Computed values

Calculations on CsPbCl$_3$ (cesium lead chloride) (#38) with DFT (PBEsol) yield a calculated minimum direct band gap of 2.074 eV.
Calculations on SiGe7 (Cm) (at 4 GPa) with PBE+rVV10L (remark: doubtful: the gap is so narrow that the bands may be crossed or inverted) yield a calculated minimum direct band gap of 0.034 eV.
Calculations on a freestanding sheet of Mo$_4$S$_6$TeSe with HSE06 hybrid DFT yield a calculated minimum direct band gap of 2.144 eV.
Measurements on CsH (Fm-3m) find a band gap of 4.4 eV (at zero pressure). With GW (G0W0@PBE), we obtain for B2 CsH a calculated minimum direct band gap of 4.570 eV.
With optB88-vdW, we obtain for Cd$_3$HgZn$_2$Se$_6$ (cadmium mercury zinc selenide) (#156) a calculated minimum direct band gap of 0.177 eV.
With PBE0@PBE, we obtain for Mg6S4TeSe (P3) (-2.4% biaxial strain in the (0001) plane) a calculated minimum direct band gap of 4.250 eV.
Calculations on TiSiO4 (P21) (on the lattice of GeSiO4) with PBE0 yield a calculated minimum direct band gap of 6.444 eV.
With PBE0@PBE, we obtain for LiHgPO4 (Pnma) a calculated minimum direct band gap of 4.077 eV.
Measurements on Pb3MgNb2O9 (alloy, Pm-3m) find a band gap of 3.41 eV (spectroscopic ellipsometry). With HSE06@PBE, we obtain for Pb$_3$MgNb$_2$O$_9$ (lead magnesium niobium oxide) (#164) a calculated minimum direct band gap of 4.113 eV.
With PBE0@PBE, we obtain for NaYF$_4$ (sodium yttrium fluoride) (#166) (5 GPa) a calculated minimum direct band gap of 10.33 eV.
With B3PW91, we obtain for ordered Sn$_{0.25}$Ge$_{0.125}$Si$_{0.625}$ (#6) a calculated minimum direct band gap of 1.059 eV.
In experiments on GeO2 (rutile, P42/mnm), the band gap is 4.68 eV. Calculations on alpha-PbO2-type GeO$_2$ with HSEsol yield a calculated minimum direct band gap of 3.755 eV.
With DFT (PBEsol), we obtain for Sc$_2$In$_3$AlN$_6$ (scandium indium aluminum nitride) (#6) (+2% strain applied along the [100] axis) a calculated minimum direct band gap of 1.663 eV.
In the lab, CdCl2 (R-3m) shows a band gap of 6.4 eV (single crystal, near-normal-incidence reflectance). With r2SCAN meta-GGA, we obtain for CdCl$_2$ (cadmium chloride) (#136) a calculated minimum direct band gap of 3.132 eV.
Calculations on Y$_3$Al$_2$GaO$_9$ (yttrium aluminum gallium oxide) (#164) with HSE06@PBE yield a calculated minimum direct band gap of 4.975 eV.
With HSE06 hybrid DFT, we obtain for HfSiO4 (Cmmm) a calculated minimum direct band gap of 3.466 eV.
With HSE06 hybrid DFT, we obtain for a freestanding sheet of ordered Cd$_{0.5}$Mg$_{0.5}$Cl$_2$ (+1.6% in-plane biaxial strain) a calculated minimum direct band gap of 5.581 eV.
With HSE06 hybrid DFT, we obtain for RbLiTa$_2$O$_6$ (rubidium lithium tantalum oxide) (#155) a calculated minimum direct band gap of 3.682 eV.
With LDA (VWN), we obtain for GeBi$_3$SbSe$_7$ (#156) (remark: doubtful: the gap is so narrow that the bands may be crossed or inverted) a calculated minimum direct band gap of 0.099 eV.
With GW (G0W0@PBE), we obtain for KNaGeF$_6$ (#216) (-1.5% isotropic strain within the (001) plane) a calculated minimum direct band gap of 10.44 eV.
Calculations on KLaZr$_2$O$_6$ (potassium lanthanum zirconium oxide) (#121) ((001)-plane biaxial strain: +2.4%, cell clamped out of plane) with r2SCAN meta-GGA yield a calculated minimum direct band gap of 3.940 eV.
When unstrained SiO2 (P42/mnm) is measured, the optical gap is 8.75 eV (single crystal, 290 K, optical absorption threshold). With PBE0@PBE, we obtain for β-quartz SiO$_2$ (-1% isotropic strain within the (0001) plane) a calculated minimum direct band gap of 8.359 eV.
With DFT (PBE), we obtain for a freestanding sheet of GeSe (+1% in-plane biaxial strain) a calculated minimum direct band gap of 2.447 eV.
Experiment gives NaF (Fm-3m) a band gap of 11.9 eV. Calculations on rock-salt NaF with revPBE+SOC yield a calculated minimum direct band gap of 6.616 eV.
Calculations on Tl$_2$Te$_5$ (thallium telluride) (#87) with DFT (PBE) yield a calculated minimum direct band gap of 0.300 eV.
Calculations on ordered MoS$_{0.5}$Se$_{1.5}$ (#156) (under +1.5% shear between [1$\bar{1}$00] and [11$\bar{2}$0]) with PBE+D3(BJ) yield a calculated minimum direct band gap of 1.192 eV.
In experiments on CsBr (Pm-3m), the band gap is 7.3 eV. With GW (G0W0@LDA), we obtain for CsCl-type CsBr (#221) a calculated minimum direct band gap of 6.671 eV.
Calculations on BaCaZr$_2$O$_6$ (barium calcium zirconium oxide) (#65) with HSE06@PBE yield a calculated minimum direct band gap of 5.199 eV.
Calculations on ordered Ge$_{2.5}$Sn$_{0.5}$N$_4$ (#6) (-1% isotropic strain within the (100) plane) with HSE06 hybrid DFT yield a calculated minimum direct band gap of 2.787 eV.
When BN (hexagonal (layered), P63/mmc) is measured, the smallest direct gap is 6.42 eV (film, 300 K, photocurrent excitation spectroscopy). Calculations on w-BN (#186) with HSE06 hybrid DFT yield a calculated minimum direct band gap of 9.899 eV.
With HSE06@PBE, we obtain for GeBi$_3$SbTe$_7$ (#156) (-1.2% isotropic strain within the (0001) plane) a calculated minimum direct band gap of 0.873 eV.
In experiments on Mg0.5Zn0.5O (alloy, P63mc), the band gap is 4.5 eV (film). Calculations on ordered Mg$_{0.5}$Zn$_{0.5}$O (#8) with HSE06@PBE yield a calculated minimum direct band gap of 3.635 eV.